Crystal  Space group  Functional  Formation energy [eV per atom]  experiment
Mg5Pt10Si16  F-43m  r²SCAN  -0.62  -
MnAu2  I4/mmm  r²SCAN  -0.30  -
Tl3Nd2TbTe6  C2/m  r2SCAN+rVV10  -1.25  -
Ti2RuS4  C2/m  r²SCAN  -1.29  -
Nb3MoRu2  Cmmm  r²SCAN  -0.28  -
TaCo2Cu  P4/mmm  r²SCAN  -0.01  -
Ti2MoSi2  P4/mbm  r²SCAN  -0.75  -
K4ThPu3S8  R-3m  r2SCAN+rVV10  -1.99  -
Ni2IrSe6  C2/m  r2SCAN+rVV10  -0.35  -
Y2AgGa  Fm-3m  r²SCAN  -0.52  -
Zr3Sn4Sb2  C2  r²SCAN  -0.49  -
ScIr2  P63/mmc  r²SCAN  -0.85  ScIr2 (Fd-3m): formation enthalpy = -198.9 kJ/mol (powder, direct synthesis calorimetry)
TaCo  R-3m  r²SCAN  -0.14  -
TaCu2  P6/mmm  r²SCAN  0.03  -
Zn4OF6  P42/nmc  r²SCAN  -2.38  -
CsGaHP3O10  Pca21  r²SCAN  -2.27  -
Li2CaPuF8  I-4  r²SCAN  -3.77  -
Y2Zn3  Cmcm  r²SCAN  -0.40  -
K4CeBi3S8  R-3m  r2SCAN+rVV10  -1.25  -
YbAuSn  Imm2  r²SCAN  -0.82  -
KZn4(PO4)3  Pccn  r²SCAN  -2.21  -
BaLaInO4  P21/c  r²SCAN  -2.82  -
CoNiGa3  P2/m  r²SCAN  -0.26  -
Ca3Si2  P4/mbm  r²SCAN  -0.49  -
ordered BiSb0.5As1.5  Pmmn  r2SCAN+rVV10  0.03  -
ZrPtCuIn  F-43m  r²SCAN  -0.67  -
YPd5Sn  P4/mmm  r²SCAN  -0.71  -
C2H4F7OSb  P21/c  r2SCAN+rVV10  -1.53  -
BaAg2GaSe4  I222  r2SCAN+rVV10  -0.91  -
Zr2NbSn  P4/mmm  r²SCAN  -0.33  -
Ti2VCo  Fm-3m  r²SCAN  -0.16  -
GaPO4·H2O  C2/c  r²SCAN  -1.91  -